First-principles data

perovskite SrTiO3:Si (1 Si_Ti per 8 f.u.), fully relaxed, R-3, pseudocubic setting, a ≤ b ≤ c by LDA (remark: not checked against measurements) → cell length a 3.827 Å, b lattice parameter 3.827 Å, unit-cell dimension c 3.827 Å, cell volume divided by the number of formula units 56.04 Å3, average inter-octahedral bond angle at the shared anions 172.1 deg, largest departure of a unit-cell angle from 90° 0.1 deg
In-doped rocksalt Ga0.75Sc0.25N with 8.33% of the cation sites substituted, unstressed, disorder represented by a single Ga32Sc12In4N48 quasirandom cell by r2SCAN+rVV10 (remark: not checked against measurements) → a-axis lattice parameter 4.329 Å
In/La co-substituted wurtzite AlN with cation-site fractions of 8.33% In and 8.33% La, unstressed, disorder represented by a single Al40In4La4N48 quasirandom cell by r2SCAN+rVV10 (remark: not checked against measurements) → a-axis lattice parameter 3.209 Å, cell length c 5.141 Å
Eu-doped polar orthorhombic HfO2 (Pca2₁) with Eu on 12.5% of cation sites and charge-compensating vacancies on 3.12% of O sites, unstressed, disorder represented by a single Hf28Eu4O62 quasirandom cell by HSE06 (remark: not checked against measurements) → a-axis lattice parameter 5.277 Å, unit-cell parameter b 5.084 Å, cell length c 5.139 Å
anatase TiO2 with 2 Gd for Ti and 1 O vacancy in 16 formula units, lowest arrangement found, stress-free, space group P1, the ideal anatase cell's axes a ≤ b by r2SCAN+rVV10 (remark: not checked against measurements; the anatase cell is probably only metastable) → cell length a 3.780 Å, b lattice parameter 3.813 Å, unit-cell dimension c 10.064 Å, cell volume divided by the number of formula units 36.26 Å3, largest departure of a unit-cell angle from 90° 0.4 deg
layered hexagonal Al0.67Sc0.33N alloyed with B (16.7% of the cation sublattice), flat layers imposed, 0% biaxial strain relative to the wurtzite phase's (0001) plane, one Al24Sc16B8N48 SQS cell by r2SCAN+rVV10 (remark: not checked against measurements) → a-axis lattice parameter 3.218 Å, cell length c 4.728 Å
polar orthorhombic (Pca21) Hf0.5Zr0.5O2 with Gd on 6.25% of the cation sites, Ga on 6.25% of the cation sites and compensating vacancies on 3.12% of the O sites, stress-free, one quasi-random Hf14Zr14Gd2Ga2O62 cell by r2SCAN+rVV10 (remark: not checked against measurements) → a-axis lattice parameter 5.244 Å, unit-cell parameter b 5.067 Å, cell length c 5.079 Å
ZrO2 (Pca2₁) doped with Te at 12.5% of the cation sublattice, unstressed, disorder represented by a single Zr28Te4O64 quasirandom cell by r²SCAN (remark: not checked against measurements) → a-axis lattice parameter 5.341 Å, unit-cell parameter b 5.103 Å, cell length c 5.111 Å
polar o-phase (Pca21) Hf0.5Zr0.5O2 containing uncompensated O vacancies at a site concentration of 1.56%, (111) epitaxial film, 0% biaxial strain, alloy modeled by one Hf16Zr16O63 SQS by r2SCAN+rVV10 (remark: not checked against measurements) → a-axis lattice parameter 5.249 Å, unit-cell parameter b 5.042 Å, cell length c 5.055 Å
Al-substituted wurtzite Ga0.75Sc0.25N (8.33% cation-site substitution), unstressed, disorder represented by a single Ga32Sc12Al4N48 quasirandom cell by HSE06 (remark: not checked against measurements) → a-axis lattice parameter 3.267 Å, cell length c 5.179 Å
polar orthorhombic (space group No. 29) HfO2 with Si on 3.12% of cation sites and uncompensated V_O on 3.12% of the O sublattice, unstressed, disorder represented by a single Hf31SiO62 quasirandom cell by r2SCAN+rVV10 (remark: not checked against measurements) → a-axis lattice parameter 5.229 Å, unit-cell parameter b 4.997 Å, cell length c 5.005 Å
Y-doped polar orthorhombic Hf0.5Zr0.5O2 (Pca2₁) with Y on 12.5% of cation sites and charge-compensating vacancies on 3.12% of O sites, (111) epitaxial film, -2% biaxial strain, alloy modeled by one Hf14Zr14Y4O62 SQS by r2SCAN+rVV10 (remark: not checked against measurements) → a-axis lattice parameter 5.207 Å, unit-cell parameter b 5.054 Å, cell length c 5.112 Å
random diamond-cubic Si0.333Ge0.667 alloy by r²SCAN → a-axis lattice constant 5.591 Å, mean Ge-Ge bond length 2.449 Å, mean Ge-Si bond distance 2.407 Å, mean Si-Si bond length 2.370 Å
wurtzite Al0.75Sc0.25N with Hf on 4.17% of the cation sites and C on 4.17% of the anion sites, unstressed, disorder represented by a single Al34Sc12Hf2C2N46 quasirandom cell by HSE06 (remark: not checked against measurements) → a-axis lattice parameter 3.258 Å, cell length c 4.976 Å
Co-doped polar orthorhombic HfO2 (Pca2₁) with Co on 6.25% of cation sites and charge-compensating vacancies on 3.12% of O sites, unstressed, disorder represented by a single Hf30Co2O62 quasirandom cell by PBEsol (remark: not checked against measurements) → a-axis lattice parameter 5.213 Å, unit-cell parameter b 5.011 Å, cell length c 5.062 Å
Lu-substituted wurtzite GaN (16.7% cation-site substitution), (0001) epitaxial film, +1% biaxial strain, alloy modeled by one Ga40Lu8N48 SQS by PBEsol (remark: not checked against measurements) → a-axis lattice parameter 3.301 Å, cell length c 5.197 Å
polar Pca2₁ HfO2 with cation-site La and anion-site F fractions of 12.5% and 6.25% respectively, unstressed, disorder represented by a single Hf28La4O60F4 quasirandom cell by r2SCAN+rVV10 (remark: not checked against measurements) → a-axis lattice parameter 5.302 Å, unit-cell parameter b 5.097 Å, cell length c 5.155 Å
GaN in the flat-layer P6_3/mmc-type hexagonal structure (planarity imposed), with Sr on 8.33% and Sn on 8.33% of cation sites, unstressed, disorder represented by a single Ga40Sr4Sn4N48 quasirandom cell by PBEsol (remark: not checked against measurements) → a-axis lattice parameter 3.425 Å, cell length c 4.747 Å
zinc blende AlN with Hf on 4.17% of the cation sites and C on 4.17% of the anion sites, stress-free, one quasi-random Al46Hf2C2N46 cell by r2SCAN+rVV10 (remark: not checked against measurements) → a-axis lattice parameter 4.398 Å
layered hexagonal GaN alloyed with B (4.17% of the cation sublattice), flat layers imposed, +3% biaxial strain relative to the wurtzite phase's (0001) plane, one Ga46B2N48 SQS cell by r2SCAN+rVV10 (remark: not checked against measurements) → a-axis lattice parameter 3.245 Å, cell length c 4.861 Å
Hf0.5Zr0.5O2 (Pca2₁) doped with Ce at 6.25% of the cation sublattice, (111) epitaxial film, 0% biaxial strain, alloy modeled by one Hf15Zr15Ce2O64 SQS by r2SCAN+rVV10 (remark: not checked against measurements) → a-axis lattice parameter 5.265 Å, unit-cell parameter b 5.072 Å, cell length c 5.095 Å
LuNi2Ge2 (space group I4/mmm) by RPBE → a-axis length 4.0657 Å, cell length c 9.8723 Å
Ca-substituted wurtzite ZnO (25% cation-site substitution), unstressed, disorder represented by a single Zn36Ca12O48 quasirandom cell by PBEsol (remark: not checked against measurements) → a-axis lattice parameter 3.365 Å, cell length c 5.236 Å
wurtzite AlN with Mg on 8.33% of the cation sites and Hf on 8.33% of the cation sites, (0001) film at -3% biaxial strain, one quasi-random Al40Mg4Hf4N48 cell by PBEsol (remark: not checked against measurements) → a-axis lattice parameter 3.084 Å, cell length c 5.117 Å
polar orthorhombic (Pca21) Hf0.5Zr0.5O2 with La on 12.5% of the cation sites and compensating vacancies on 3.12% of the O sites, (001) film at 0% biaxial strain, one quasi-random Hf14Zr14La4O62 cell by r2SCAN+rVV10 (remark: not checked against measurements) → a-axis lattice parameter 5.287 Å, unit-cell parameter b 5.112 Å, cell length c 5.161 Å
spinel Rh2CuS4 by r²SCAN → a-axis length 9.805 Å [lab value: a = 9.79 Å (cubic spinel, ceramic, X-ray diffraction)]
layered hexagonal Al0.75Sc0.25N alloyed with Lu (12.5% of the cation sublattice), flat layers imposed, unstressed, disorder represented by a single Al30Sc12Lu6N48 quasirandom cell by PBEsol (remark: not checked against measurements) → a-axis lattice parameter 3.474 Å, cell length c 4.332 Å
Ir3MgSi7 (space group R-3c) by r²SCAN → a (hexagonal axes) 7.533 Å, cell dimension c referred to hexagonal axes 19.872 Å
NaCl-type Al0.67Sc0.33N with O substituting 12.5% of the anions, charge-balanced by vacancies on 4.17% of the cation sites, unstressed, disorder represented by a single Al30Sc16N42O6 quasirandom cell by r2SCAN+rVV10 (remark: not checked against measurements) → a-axis lattice parameter 4.210 Å
Mg-substituted wurtzite ZnO (66.7% cation-site substitution), (0001) epitaxial film, -3% biaxial strain, alloy modeled by one Mg32Zn16O48 SQS by LDA (remark: not checked against measurements) → a-axis lattice parameter 3.132 Å, cell length c 5.228 Å
Ga2InAu2 (space group P6_3/mmc) by RPBE → a-axis length 4.374 Å, cell length c 13.2251 Å [lab value: a = 4.205, c = 12.967 Å (powder X-ray diffraction)]
layered hexagonal AlN (layers constrained to be planar) with 33.3% of the cations replaced by Sc atoms that fill adjacent basal planes one after another, supercell of Al32Sc16N48, σ_ij = 0 for all components by PBEsol → a-axis lattice parameter 3.468 Å, cell length c 4.210 Å